Calculated properties

When Co₂FeSi₆ [P-3m1] is calculated with SevenNet-l3i5 (machine-learned potential) (remark: without LO-TO splitting), the highest phonon wavenumber at q = 0 (without LO–TO splitting) is 385 cm-1.
We ran PBE+D3(BJ) on α-MgCl2 [R-3m] (at 2 GPa) (remark: without LO-TO splitting) and found that its highest phonon wavenumber at q = 0 (without LO–TO splitting) is 357 cm-1.
We ran DFT (r2SCAN) on hexagonal close-packed Zr (biaxial ε∥ = -2.4%, (0001) plane) (remark: without LO-TO splitting) and found that its highest phonon wavenumber at q = 0 (without LO–TO splitting) is 157 cm-1.
We ran bond-order (force field) on ZnCd₂Te₃ [Imm2] (remark: without LO-TO splitting) and found that its highest phonon wavenumber at q = 0 (without LO–TO splitting) is 233 cm-1.
We ran MACE-MPA-0 (machine-learned potential) on WO3 [Pm-3m] (remark: without LO-TO splitting) and found that its highest phonon wavenumber at q = 0 (without LO–TO splitting) is 576 cm-1.
We ran DFT-PBE on K2Ag2SeTe [P4mm] (+2.4% uniaxial strain along [001]) (remark: without LO-TO splitting) and found that its highest phonon wavenumber at q = 0 (without LO–TO splitting) is 131 cm-1.
We ran PET-MAD-S 1.6 (machine-learned potential) on EuGe2-type BaSi₂ (biaxial ε∥ = -4.5%, (0001) plane) (remark: without LO-TO splitting) and found that its highest phonon wavenumber at q = 0 (without LO–TO splitting) is 488 cm-1. Experimentally, BaSi2 (orthorhombic, Pnma) has a highest zone-centre phonon of 486 cm⁻¹ (film, Raman microscopy).
We ran DFT-PBE on B₂NP [P3m1] (remark: without LO-TO splitting) and found that its highest phonon wavenumber at q = 0 (without LO–TO splitting) is 954 cm-1.